First-principles data

According to HSE, Sc<sub>6</sub>P<sub>3</sub>TeSe<sub>2</sub> (C2/m) has a volume of 20 Å³/atom.
According to GGA-PBEsol, Sc<sub>3</sub>Tl<sub>2</sub>InTe<sub>6</sub> (C2/m) has a transverse speed of sound in a polycrystal of 1.888 km/s and an elastic Debye temperature of 201.3 K.
According to MACE-MPA-0 (machine-learned potential), LaNiSn<sub>2</sub>Ge (I4mm) has a volume of 23 Å³/atom.
According to HSE, In<sub>6</sub>P<sub>3</sub>SbAs<sub>2</sub> (Cm) has a mean electron effective mass of 0.05 m_e.
According to rMS-RPBEl, LaNiPdAs<sub>2</sub> (I-4m2) has a density of states within about 0.2 eV of the Fermi level of 0.383 states/eV per atom.
At the WC level, SmCu2Ge2 (No. 139) (remark: not the ground state) shows a density of states within about 0.2 eV of the Fermi level of 2.000 states/eV per atom, a spin polarisation near the Fermi level of 84.29 % and a largest spin moment on one atom of 5.504 μB.
According to GGA-PBEsol, CsKPdH<sub>2</sub> (R3m) has a hole mass (harmonic mean over directions) of 2.825 m_e, a shear modulus (Hill average) of 4.64 GPa, a Young's modulus (Hill average) of 12.51 GPa, an elastic constant C11 of 19.81 GPa and an elastic constant C12 of 12.87 GPa.
At the GGA-PBEsol level, CoFe<sub>4</sub> (C2/m) (remark: doubtful) shows a lattice constant a of 4.201 Å, a lattice constant b of 2.424 Å, a lattice constant c of 10.05 Å, a density of 9.253 g/cm³, a mean distance to the nearest neighbour of 2.421 Å and a mean distance from Fe to its 12 nearest neighbours of 2.427 Å.
At the HISS+SOC level, Ba2HgSOBr2 (Cm) shows a hole mass (harmonic mean over directions) of 2.200 m_e, a shear modulus (Hill average) of 11.99 GPa, a Young's modulus (Hill average) of 31.13 GPa, a highest zone-centre vibration of the computed cell of 573.6 cm⁻¹, a Poisson's ratio (Hill average) of 0.298 and a longitudinal speed of sound in a polycrystal of 2.828 km/s.
According to HISS, RbKCaSnO<sub>4</sub> (P2/m) (+1.5% isotropic strain within the (001) plane) has a theoretical band gap of 4.6 eV.
According to r²SCAN, KCuH2 (C2/m) (+3% uniaxial strain along [001]) has a theoretical band gap of 1.5 eV.
According to GGA-PBEsol, Sr<sub>3</sub>Ti<sub>2</sub>ZrO<sub>9</sub> (P-3m1) has a mean electronic relative permittivity of 5.658, a long-wavelength refractive index (mean over directions) of 2.379, a birefringence (extraordinary less ordinary index) of -0.004 and a lowest optical phonon at the zone centre (negative if imaginary) of -35.09 cm⁻¹.
Measurements on unstrained TaB (Cmcm) find a band gap of 0 eV (a metal, no gap). At the HSEsol level, CrB-type tantalum monoboride (+1.6% isotropic strain within the (001) plane) shows a theoretical band gap of 0.0 eV.
According to GGA-PBEsol, WMoTaC<sub>3</sub> (P-6) (cell parameters taken from WMoCrC<sub>3</sub>) has a theoretical band gap of 0.0 eV.
Experimentally, TiS2 (C2/m) has a volume of 39.12 Å³/atom (diffraction). At the MACE-MPA-0 (machine-learned potential) level, titanium disulphide (Pca2<sub>1</sub>) shows a volume of 17 Å³/atom.
In the lab, unstrained BaTiS3 (hexagonal room-temperature phase, P63cm) shows a highest zone-centre phonon of 385 cm⁻¹ (300 K, polarized Raman). At the PET-OMAD-S (machine-learned potential) level, barium titanium trisulfide (C2/m) (cell parameters taken from BaHfS<sub>3</sub>) (remark: without LO-TO splitting) shows a highest zone-center phonon frequency of 354 cm-1.
At the BEEF-vdW level, Ge<sub>2</sub>SSe<sub>2</sub>Te (P3m1) (cell parameters taken from Zr<sub>2</sub>SSe<sub>2</sub>Te) shows a density of states within about 0.2 eV of the Fermi level of 0.407 states/eV per atom.
According to rev-vdW-DF2, Ni<sub>2</sub>CuAl (I4/mmm) (-0.5% isotropic strain within the (001) plane) has a density of states within about 0.2 eV of the Fermi level of 0.331 states/eV per atom, a mean Fermi velocity of 6.743 10⁵ m/s, an energy relative to the unstrained cell of 0.314 meV/atom and a mean in-plane stress, positive in tension of -0.641 GPa.
At the GGA-PBEsol level, LaLuS<sub>2</sub> (R-3m) shows an elastic Debye temperature of 315.7 K.
At the HSE level, Au<sub>3</sub>Sn<sub>2</sub>In (P-6m2) (remark: without LO-TO splitting) shows a highest zone-center phonon frequency of 143 cm-1.
At the r2SCAN+rVV10 level, NiGaSn (F-43m) shows a formation energy of -0.3 eV/atom.
According to LDA, PtAu2Zn (Cmm2) has a density of states within about 0.4 eV of the Fermi level of 0.306 states/eV per atom.
At the r2SCAN+SOC level, HgAl2PbBr4 (C2/m) shows a formation energy of -0.6 eV/atom.
At the SevenNet-0 (machine-learned potential) level, ScHfSnN (P-6m2) (remark: without LO-TO splitting) shows a highest zone-center phonon frequency of 416 cm-1.
At the GGA-PBEsol level, ScPdPtZn (F-43m) shows a density of states within about 0.2 eV of the Fermi level of 0.499 states/eV per atom, a mean Fermi velocity of 6.048 10⁵ m/s, a Drude plasma energy (mean over directions) of 6.075 eV and a resistivity times mean free path, ρλ (mean over directions) of 8.983 10⁻¹⁶ Ω m².
At the TASK level, CsRbGeCl<sub>4</sub> (I4mm) (-1% uniaxial strain parallel to [110]) shows a theoretical smallest direct gap of 2.215 eV.
At the r2SCAN+rVV10 level, Sr<sub>2</sub>Sn<sub>4</sub>Te<sub>5</sub>S (C2/m) (remark: doubtful: it includes the strain energy of another functional's geometry) shows a formation energy of -0.9 eV/atom.
At the GGA-PBEsol level, Sc<sub>4</sub>Hf<sub>2</sub>AlInC<sub>2</sub> (I4/mmm) shows a bulk modulus of 122 GPa.
According to RS-DDH, Ca<sub>3</sub>BPO<sub>3</sub> (P6<sub>3</sub>/mmc) has a theoretical smallest direct gap of 3.805 eV.
At the rev-vdW-DF2 level, HfPtS<sub>2</sub> (R-3m) shows a volume of 20 Å³/atom.
According to HSE, SrPt<sub>3</sub>Ga<sub>2</sub> (P6/mmm) has a density of states within about 0.2 eV of the Fermi level of 0.224 states/eV per atom, a shear modulus (Hill average) of 67.11 GPa, a Young's modulus (Hill average) of 173.2 GPa, an elastic constant C11 of 217.4 GPa, an elastic constant C12 of 74.03 GPa and an elastic constant C13 of 97.95 GPa.
In experiments on AgIn2 (I4/mcm), the volume is 22.17 Å³/atom (diffraction). At the OFR2 level, AgIn<sub>2</sub> (R-3m) shows a volume of 22 Å³/atom.